Simulation summary

HgZn2Te3 (Imm2), (010) surface, 6.6 Å film; hybrid DFT (HSE06); computed bandgap energy 2.04 eV
lithium yttrium arsenide (Li3YAs2), (10-10) thin film, ~11 Å thick, indexed on the ordered crystal's axes, outermost Li replaced by Ag; hybrid DFT (HSE06); computed bandgap energy 0.56 eV
ScInSi2O7 (C2); B3LYP; computed bandgap energy 5.76 eV
titanium cobalt nickel germanide (Ti2CoNiGe2) (No. 26); hybrid DFT (HSE06); computed bandgap energy 0.00 eV
zirconium titanium chromium nitride (Zr2Ti2CrN5) (No. 107), (110) surface plane, slab thickness = 8.7 Å; hybrid DFT (HSE06) (remark: not the ground state); computed bandgap energy 0.00 eV
Hg4BeS2Se3 (No. 44); hybrid DFT (HSE06); computed bandgap energy 0.51 eV
BeCN2 (No. 122), (110) surface plane, slab thickness = 5.4 Å; HSEsol; computed bandgap energy 6.15 eV
Pu (No. 70), (100) surface plane, slab thickness = 9.6 Å; hybrid DFT (HSE06); computed bandgap energy 0.00 eV [expt.: bulk Pu (γ, orthorhombic, Fddd): band gap 0 eV (metallic, no gap)]
lanthanum iridium germanide (La2IrGe), (100) thin film, film thickness ~11 Å, plane indexed on the ordered lattice; vdW-DF3-opt2; computed bandgap energy 0.00 eV
Al3InN4 (Amm2); hybrid DFT (HSE06); computed bandgap energy 3.39 eV
Fe5Pt2Pd2Ni intermetallic (No. 99), (110) surface plane, slab thickness = 7.5 Å; hybrid DFT (HSE06); computed bandgap energy 0.00 eV
rubidium thallium iron oxide (Rb2TlFeO4) (No. 82); DFT (r2SCAN) (remark: not the ground state); computed bandgap energy 0.69 eV
Al2In3NP4 (No. 8), (010) surface plane, slab thickness = 7.8 Å; HSE12+SOC; computed bandgap energy 2.53 eV
RuNi2Cu2Al5 (P4/mmm), (110) surface, 6.3 Å film; hybrid DFT (HSE06); computed bandgap energy 0.00 eV
barium gallium germanide (Ba3Ga2Ge2) (No. 71); DFT-PBEsol; computed bandgap energy 0.00 eV
In2AlPAs2 (Pm); BEEF-vdW; computed bandgap energy 0.50 eV
Mg4NiCu intermetallic (No. 124), (101) surface plane, slab thickness = 4.0 Å; TM; computed bandgap energy 0.00 eV
barium calcium rhenium oxide (Ba2CaReO6) (No. 87), (100) surface plane, slab thickness = 5.9 Å; r2SCAN+SOC; computed bandgap energy 0.00 eV
AgZnGaSe3 (Cm); PBEsol+D3(BJ); computed bandgap energy 0.00 eV
RbCsO2Cl (No. 8), (010) surface plane, slab thickness = 7.3 Å; hybrid DFT (HSE06); computed bandgap energy 0.00 eV
cubic FeBaO3 (No. 221); r2SCAN+rVV10; computed bandgap energy 0.00 eV
Nb2Au intermetallic, (100) thin film, ≈8 Å thick, Nb → Ta substitution at the outermost Nb sites; hybrid DFT (HSE06); computed bandgap energy 0.00 eV
Ti2AgAu3Ga2 (P4mm); DFT (r2SCAN); computed bandgap energy 0.00 eV
barium copper cadmium sulfide (Ba2Cu2Cd2S5) (No. 12), (100) surface plane, slab thickness = 6.6 Å; DFT-PBEsol; computed bandgap energy 1.11 eV [expt.: bulk Ba2Cu2Cd2S5 (C2/m): band gap 2.21 eV (UV-vis diffuse reflectance)]
NpAsTe (P4/nmm); LDA+SOC; computed bandgap energy 0.00 eV
magnesium tin selenide (Mg3SnSe4) (No. 121), (100) surface plane, slab thickness = 12.3 Å; HSEsol; computed bandgap energy 0.87 eV
TaWMo intermetallic (No. 107); hybrid DFT (HSE06); computed bandgap energy 0.00 eV
calcium platinum silicide (CaPtSi) (No. 198), (001) surface plane, slab thickness = 9.5 Å; r2SCAN+SOC; computed bandgap energy 0.00 eV
Cd2Sn2PAs3 (C2); DFT (LDA); computed bandgap energy 0.00 eV
BiAuPtBaSb (No. 11), (010) surface plane, slab thickness = 9.6 Å; HSE12s+SOC; computed bandgap energy 0.00 eV
MoSSe (No. 160), free-standing 2D crystal, 4L; HSE06+D3; computed bandgap energy 1.41 eV [expt.: MoSSe (P3m1): optical gap 1.78 eV (film, 1 layer, 0 K, photoluminescence of the neutral exciton)]
Nb2VMo intermetallic (No. 225), (110) surface plane, slab thickness = 11.2 Å; GAM; computed bandgap energy 0.00 eV